Simulation summary

At the DFT (PBEsol) level, Co₃IrSi₄ (Pm) shows a density of 8.339 g/cm³, a mean distance to the nearest neighbour of 2.283 Å, a lattice constant a of 5.354 Å, a lattice constant b of 2.954 Å, a lattice constant c of 6.060 Å and a β of the conventional cell of 90.57 °.
According to PBE+D3(BJ), ScTaSe2Te2 (P-6m2) has a density of 7.164 g/cm³, a mean distance to the nearest neighbour of 2.730 Å, a lattice constant a of 3.737 Å, a lattice constant c of 12.25 Å and a mean distance from the Ta site to its 6 nearest neighbours of 2.807 Å.
According to r2SCAN meta-GGA, Hg5S3Se2 (I-4m2) has a density of 7.580 g/cm³, a mean distance to the nearest neighbour of 2.607 Å, a lattice constant a of 4.278 Å, a lattice constant c of 30.10 Å and a mean distance from the Hg site to its 4 nearest neighbours of 2.616 Å.
At the DFT (PBEsol) level, wurtzite AlP shows a density of 2.355 g/cm³, a mean distance to the nearest neighbour of 2.365 Å, a lattice constant a of 3.859 Å, a lattice constant c of 6.336 Å and a mean distance from the Al site to its 4 nearest neighbours of 2.368 Å. Measurements on AlP (cubic, F-43m) find a density of 2.4 g/cm³ (300 K).
At the DFT (PBE) level, Zr₂HfSe₆ (P3̄m1) shows a density of 6.476 g/cm³, a mean distance to the nearest neighbour of 2.840 Å, a lattice constant a of 4.654 Å, a lattice constant c of 11.41 Å and a mean distance from the Se site to its 4 nearest neighbours of 2.851 Å.
According to PBE+D3(BJ), ReTaS₂Se₂ (P3m1) has a density of 8.543 g/cm³, a mean distance to the nearest neighbour of 2.467 Å, a lattice constant a of 3.324 Å, a lattice constant c of 11.97 Å and a mean distance from the Ta site to its 6 nearest neighbours of 2.520 Å.
At the DFT (PBE) level, WNb (Cmme) shows a density of 13.52 g/cm³, a mean distance to the nearest neighbour of 2.760 Å, a lattice constant a of 3.229 Å, a lattice constant b of 4.574 Å, a lattice constant c of 9.209 Å and a mean distance from the Nb site to its 14 nearest neighbours of 3.018 Å.
According to DFT (PBE), HfZr2CN2 (C2) (C2 order with 50% unlike pairs) has a density of 9.026 g/cm³, a mean distance to the nearest neighbour of 2.283 Å, a lattice constant a of 5.647 Å, a lattice constant b of 9.798 Å, a lattice constant c of 5.650 Å and a β of the conventional cell of 109.3 °.
At the DFT-LDA level, WCu₄O₄ (I4/mmm) shows a density of 8.999 g/cm³, a mean distance to the nearest neighbour of 2.000 Å, a lattice constant a of 6.660 Å, a lattice constant c of 4.177 Å and a mean distance from the Cu site to its 6 nearest neighbours of 2.230 Å.
At the DFT (PBE) level, WRu2Al (P4/mmm) shows a density of 12.04 g/cm³, a mean distance to the nearest neighbour of 2.626 Å, a lattice constant a of 3.002 Å, a lattice constant c of 6.319 Å and a mean distance from the W site to its 8 nearest neighbours of 2.688 Å.
According to DFT (PBE), SrCdF4 (P4/mmm) has a density of 5.005 g/cm³, a mean distance to the nearest neighbour of 2.433 Å, a lattice constant a of 4.010 Å, a lattice constant c of 5.694 Å and a mean distance from the Cd site to its 8 nearest neighbours of 2.420 Å.
At the DFT (PBEsol) level, PbSnSr₂O₆ (I4/m) shows a density of 7.084 g/cm³, a mean distance to the nearest neighbour of 2.175 Å, a lattice constant a of 5.753 Å, a lattice constant c of 8.458 Å and a shortest distance from Pb to another atom of 2.156 Å.
At the DFT (PBE) level, CdZnSe2 (Pmc21) shows a density of 5.245 g/cm³, a mean distance to the nearest neighbour of 2.534 Å, a lattice constant a of 4.195 Å, a lattice constant b of 7.332 Å, a lattice constant c of 6.910 Å and a mean distance from the Se site to its 4 nearest neighbours of 2.587 Å.
At the DFT (PBEsol) level, SrSc2TiO6 (R32) shows a density of 4.316 g/cm³, a mean distance to the nearest neighbour of 1.955 Å, a lattice constant a of 5.525 Å, a lattice constant c of 14.03 Å and a mean distance from the Sc site to its 6 nearest neighbours of 2.105 Å.
According to DFT (PBEsol), Ni4GeSi3 (Pm) has a density of 6.697 g/cm³, a mean distance to the nearest neighbour of 2.278 Å, a lattice constant a of 5.190 Å, a lattice constant b of 3.337 Å, a lattice constant c of 5.606 Å and a β of the conventional cell of 90.08 °.
At the DFT (PBEsol) level, alpha-quartz-type CO₂ shows a density of 3.413 g/cm³, a mean distance to the nearest neighbour of 1.391 Å, a lattice constant a of 4.023 Å, a lattice constant c of 4.583 Å and a mean distance from the C site to its 4 nearest neighbours of 1.394 Å. As measured, CO2 (solid, Pa-3) has a density of 1530 kg/m³, or 1.53 g/cm³ (194 K).
According to DFT (PBE), Ni₂IrFe (P3̄m1) has a density of 12.27 g/cm³, a mean distance to the nearest neighbour of 2.538 Å, a lattice constant a of 2.624 Å, a lattice constant c of 8.293 Å and a mean distance from the Ir site to its 12 nearest neighbours of 2.626 Å.
According to DFT (PBE), Pd₃Fe₂Mn (P2/m) has a density of 9.435 g/cm³, a mean distance to the nearest neighbour of 2.632 Å, a lattice constant a of 4.620 Å, a lattice constant b of 2.786 Å, a lattice constant c of 6.654 Å and a β of the conventional cell of 92.99 °.
According to DFT (PBEsol), GaSc₆N₇ (C2/m) has a density of 4.751 g/cm³, a mean distance to the nearest neighbour of 2.204 Å, a lattice constant a of 13.73 Å, a lattice constant b of 3.139 Å, a lattice constant c of 7.673 Å and a β of the conventional cell of 112.4 °.
At the DFT (PBEsol) level, GePbCSn (P3m1) shows a density of 7.734 g/cm³, a mean distance to the nearest neighbour of 2.351 Å, a lattice constant a of 3.455 Å, a lattice constant c of 8.526 Å and a mean distance from the Pb site to its first shell of neighbours of 2.359 Å.
According to DFT (PBE), BiMgYSb (P4/nmm) has a density of 6.785 g/cm³, a mean distance to the nearest neighbour of 3.107 Å, a lattice constant a of 4.479 Å, a lattice constant c of 10.83 Å and a mean distance from the Y site to its 12 nearest neighbours of 3.455 Å.
At the DFT (PBEsol) level, NiFe3N (Pm-3m) shows a density of 7.684 g/cm³, a mean distance to the nearest neighbour of 2.020 Å, a lattice constant a of 3.731 Å and a mean distance from the Ni site to its 12 nearest neighbours of 2.638 Å. In the lab, NiFe3N (Pm-3m) shows a = 3.79 Å (cubic, 293 K).
According to r2SCAN+D3(BJ), GaTlSSe (P6̄m2) has a density of 6.114 g/cm³, a mean distance to the nearest neighbour of 2.517 Å, a lattice constant a of 3.855 Å, a lattice constant c of 16.25 Å and a mean distance from the Tl site to its 4 nearest neighbours of 2.636 Å.
At the DFT (PBEsol) level, SnCS₄ (C2/m) shows a density of 3.074 g/cm³, a mean distance to the nearest neighbour of 1.939 Å, a lattice constant a of 12.17 Å, a lattice constant b of 6.068 Å, a lattice constant c of 7.586 Å and a β of the conventional cell of 92.97 °.
According to DFT (PBE), CsCl-type LiAu (Pm3̄m) has a density of 11.15 g/cm³, a mean distance to the nearest neighbour of 2.701 Å, a lattice constant a of 3.119 Å and a mean distance from the Li site to its 8 nearest neighbours of 2.701 Å.
At the r2SCAN meta-GGA level, Li2PdH4 (I4/mmm) shows a density of 3.182 g/cm³, a mean distance to the nearest neighbour of 1.798 Å, a lattice constant a of 4.809 Å and a mean distance from the Li site to its 8 nearest neighbours of 2.205 Å.
At the DFT (PBE) level, NiFe2 (I4/mmm) shows a density of 8.230 g/cm³, a mean distance to the nearest neighbour of 2.490 Å, a lattice constant a of 2.490 Å, a lattice constant c of 11.09 Å and a mean distance from the Ni site to its 8 nearest neighbours of 2.506 Å.
According to rev-vdW-DF2, CdI2-type HfS₂ has a density of 6.115 g/cm³, a mean distance to the nearest neighbour of 2.543 Å, a lattice constant a of 3.613 Å, a lattice constant c of 5.827 Å and a mean distance from the Hf site to its 6 nearest neighbours of 2.543 Å. In the lab, it shows a density of 6.03 g/cm³ (hexagonal, theoretical density) and a = 3.635, c = 5.856 Å.
At the DFT (PBEsol) level, MgCdO₂ (R3̄m) shows a density of 6.283 g/cm³, a mean distance to the nearest neighbour of 2.190 Å, a lattice constant a of 3.140 Å, a lattice constant c of 15.67 Å and a mean distance from the Cd site to its 4 nearest neighbours of 2.333 Å.
According to DFT (PBE), Al₂GaScN₄ (Pm) has a density of 3.925 g/cm³, a mean distance to the nearest neighbour of 1.933 Å, a lattice constant a of 5.199 Å, a lattice constant b of 3.245 Å, a lattice constant c of 5.635 Å and a β of the conventional cell of 90.16 °.
At the DFT (PBEsol) level, L10 PtPd shows a density of 17.01 g/cm³, a mean distance to the nearest neighbour of 2.750 Å, a lattice constant a of 2.753 Å, a lattice constant c of 3.883 Å and a mean distance from the Pt site to its 12 nearest neighbours of 2.751 Å.
According to DFT (PBE), ZrRb₂F₆ (P3̄m1) has a density of 3.746 g/cm³, a mean distance to the nearest neighbour of 2.240 Å, a lattice constant a of 6.250 Å, a lattice constant c of 4.929 Å and a mean distance from the Zr site to its 6 nearest neighbours of 2.032 Å. In experiments on it, a = 6.16, c = 4.82 Å (diffraction).